{"compound": "As2In4NP", "space_group": "Pm", "method": "PBE+D3(BJ)", "remark": "doubtful: it includes the strain energy of another functional's geometry", "enthalpy of formation [eV per atom]": -0.03}
{"compound": "Ge3N4", "space_group": "P31c", "system": "(0001) plane strained biaxially by -0.8%", "method": "r2SCAN meta-GGA", "remark": "without LO-TO splitting", "highest-frequency Γ mode without LO–TO splitting [1/cm]": 909, "experiment": "unstrained Ge3N4 (Fd-3m): highest zone-centre phonon 856 cm⁻¹ (powder, Raman spectroscopy)"}
{"compound": "SnTe3Tl2", "space_group": "C2/m", "system": "(001) plane strained biaxially by +2.4%", "method": "DFT-LDA", "energy relative to the unstrained structure [meV/atom]": 5.835, "mean in-plane normal stress in the tension-positive convention [GPa]": 1.133}
{"compound": "VSnS4", "system": "sheet, -2% biaxial strain in its plane", "method": "HSE06 hybrid DFT", "remark": "doubtful: this k-mesh is coarse for a metal", "vacuum work function [eV]": 6.35}
{"compound": "Y4Al4Ge3Si", "space_group": "Amm2", "system": "+3% biaxial strain in the (001) plane", "method": "PET-MAD-S 1.6 (machine-learned potential)", "volume per atom [Å³/atom]": 21.0}
{"compound": "Hf3S4Si4Zr", "space_group": "I4mm", "system": "(100)-plane biaxial strain: +1.6%, cell clamped out of plane", "method": "DFT (PBE)", "⟨dNN⟩ [Å]": 2.607, "minimum first-shell coordination distance d_min of S [Å]": 2.659, "largest S–ligand distance in the first coordination shell [Å]": 3.251}
{"compound": "ordered AlP0.5Sb0.5", "space_group": "P-4m2", "method": "SevenNet-0 (machine-learned potential)", "elastic stiffness constant C44 [GPa]": 29.67, "VRH Poisson's ratio": 0.339, "Vickers hardness HV from an empirical formula [GPa]": 3.705, "isotropic aggregate VP [km/s]": 5.394, "polycrystalline transverse sound velocity [km/s]": 2.662, "elastic-constant Debye temperature TD [K]": 305.2}
{"compound": "MoNb2Se8W", "space_group": "Imm2", "system": "(010) plane strained biaxially by -1.5%", "method": "PBE+D3(BJ)", "length of lattice vector a [Å]": 3.299, "b-axis length [Å]": 25.40, "cell length c [Å]": 5.714, "crystal density [g cm⁻³]": 7.611, "⟨dNN⟩ [Å]": 2.552, "minimum first-shell coordination distance d_min of Nb [Å]": 2.571}
{"compound": "Mo2Nb", "space_group": "P-3m1", "method": "DFT (PBE)", "theoretical Eg [eV]": 0.00}
{"compound": "Cd2CuO4Zn", "space_group": "P3m1", "method": "DFT (PBEsol)", "volume per atom [Å³/atom]": 13.7}
{"compound": "CoNiGeSi", "space_group": "P21/m", "method": "DFT (PBE)", "length of lattice vector a [Å]": 5.183, "b-axis length [Å]": 3.346, "cell length c [Å]": 5.925, "crystal density [g cm⁻³]": 7.057, "⟨dNN⟩ [Å]": 2.308, "angle β between the conventional lattice vectors a and c [deg]": 90.47}
{"compound": "CMgSeSi", "space_group": "R3m", "method": "DFT (PBEsol)", "crystal density [g cm⁻³]": 3.235, "⟨dNN⟩ [Å]": 2.015, "length of lattice vector a [Å]": 3.657, "cell length c [Å]": 19.07}
{"compound": "pre-perovskite O3PbTi", "space_group": "I4/m", "system": "uniaxial [001] strain of -1%", "method": "DFT (PBE)", "volume per atom [Å³/atom]": 15.3, "experiment": "unstrained O3PbTi (I4/m): volume 14.65 Å³/atom (293 K, diffraction)"}
{"compound": "Al2GaInS6", "space_group": "P-3m1", "method": "DFT-LDA", "volume per atom [Å³/atom]": 19.5}
{"compound": "C4Mo2SiTi", "space_group": "P3m1", "system": "P3m1 ordered phase, 10% dissimilar pairs", "method": "optB86b-vdW", "remark": "doubtful: it includes the strain energy of another functional's geometry", "energy relative to the P3m1 ordering with 20% unlike pairs [meV/atom]": 24.57}
{"compound": "GePt", "space_group": "F-43m", "method": "vdW-DF-cx", "volume per atom [Å³/atom]": 21.8, "experiment": "GePt (Pnma): volume 16.14 Å³/atom (diffraction)"}